Calculated properties

AcSnRuO6 [P-31c]
functional: HSE
computed least direct gap: 2.85 eV

C12H8AgN3O5 [P-1]
functional: HSE
computed least direct gap: 1.58 eV
computed band gap with spin-orbit coupling: 1.58 eV

Sr13Y6F43 [R3]
functional: r²SCAN
computed least direct gap: 1.55 eV

BaF2 [P-62m]
functional: HSE
computed least direct gap: 8.41 eV
computed band gap with spin-orbit coupling: 8.37 eV
observed: BaF2 (Fm-3m): band gap = 10.5 eV; BaF2 (fluorite, Fm-3m): smallest direct gap = 11.0 eV (single crystal, Γ15-Γ1 interband transition, above exciton peak, reflection spectra)

Hg3TeS2 [Cc]
functional: GW (G₀W₀@HSE06)
computed least direct gap: 0.16 eV
quasiparticle weight at valence top: 0.74
quasiparticle weight at conduction bottom: 0.76

InVO4 [I41/amd]
functional: HSE
computed least direct gap: 4.16 eV
computed band gap with spin-orbit coupling: 4.16 eV

Th2S3-type Ti2O3
functional: HSE
computed least direct gap: 1.44 eV

C28H28MnN6O12 [P-1]
functional: HSE
computed least direct gap: 2.95 eV

beta-KBiS2
functional: HSE
computed least direct gap: 2.46 eV
computed band gap with spin-orbit coupling: 1.55 eV
computed least direct gap with spin-orbit coupling: 1.85 eV
observed: band gap = 1.55 eV (powder, diffuse reflectance); KBiS2 (alloy, Fm-3m): band gap = 1.23 eV (diffuse reflectance)

CoPTe [Pmn21]
functional: HSE
computed least direct gap: 0.78 eV
computed band gap with spin-orbit coupling: 0.06 eV
computed least direct gap with spin-orbit coupling: 0.81 eV

CaEuP2O7 [P-1]
functional: r²SCAN
computed least direct gap: 1.07 eV

Ca2Ti2O5Br2 [I4/mmm]
functional: r2SCAN+rVV10
computed least direct gap: 2.80 eV

C28H22Br4O4 [P-1]
functional: r2SCAN+rVV10
computed least direct gap: 0.94 eV

Rb3GdV2O8 [P-3m1]
functional: HSE
computed least direct gap: 5.05 eV

Ca3Fe2Re2O12 [P1]
functional: HSE
computed least direct gap: 1.05 eV
computed band gap with spin-orbit coupling: 0.85 eV

MnP2S6 [R3]
functional: HSE
computed least direct gap: 1.26 eV

CsTl2NpBr8 [P2/m]
functional: HSE
computed least direct gap: 0.24 eV

K2TcCl6 [Fm-3m]
functional: GW (G₀W₀@r2SCAN)
computed least direct gap: 3.78 eV
computed band gap with spin-orbit coupling: 3.52 eV
quasiparticle weight at valence top: 0.76
quasiparticle weight at conduction bottom: 0.75

Cs2LaInBr6 [P21/c]
functional: HSE
computed least direct gap: 3.74 eV
computed band gap with spin-orbit coupling: 3.64 eV
computed least direct gap with spin-orbit coupling: 3.69 eV

CaSc2S4 [Pnma]
functional: GW (G₀W₀@r2SCAN)
computed least direct gap: 2.82 eV
quasiparticle weight at valence top: 0.76
quasiparticle weight at conduction bottom: 0.76

Ca3AlN3 [Cmcm]
functional: r²SCAN
computed least direct gap: 0.76 eV

AgSnO(AsO4) [C2/c]
functional: HSE
computed least direct gap: 2.46 eV
computed band gap with spin-orbit coupling: 2.25 eV
computed least direct gap with spin-orbit coupling: 2.40 eV

Ga(NO2)(NO3)4 [I-4]
functional: HSE
computed least direct gap: 3.86 eV
computed band gap with spin-orbit coupling: 3.81 eV

K2NaLuP2 [Ibam]
functional: HSE
computed least direct gap: 2.42 eV
computed band gap with spin-orbit coupling: 2.20 eV

Li4ZnCl6 [Cc]
functional: r²SCAN
computed least direct gap: 5.72 eV

Rb3LiU3S8 [R-3m]
functional: HSE
computed least direct gap: 2.39 eV

BaAl2TeO6 [C2/c]
functional: HSE
computed least direct gap: 4.68 eV
computed band gap with spin-orbit coupling: 4.63 eV
computed least direct gap with spin-orbit coupling: 4.65 eV

KNaCuCl3 [Cmcm]
functional: HSE
computed least direct gap: 4.14 eV
computed band gap with spin-orbit coupling: 4.10 eV

Tl2Rh2SnS6 [P-31m]
functional: HSE
computed least direct gap: 1.35 eV
computed band gap with spin-orbit coupling: 0.98 eV
computed least direct gap with spin-orbit coupling: 1.27 eV

C13H13F3O3S [Cc]
functional: r2SCAN+rVV10
computed least direct gap: 4.09 eV

CrTiF5 [C2/m]
functional: HSE
computed least direct gap: 3.36 eV

Li2IrCl6 [Pnnm]
functional: HSE
computed least direct gap: 1.37 eV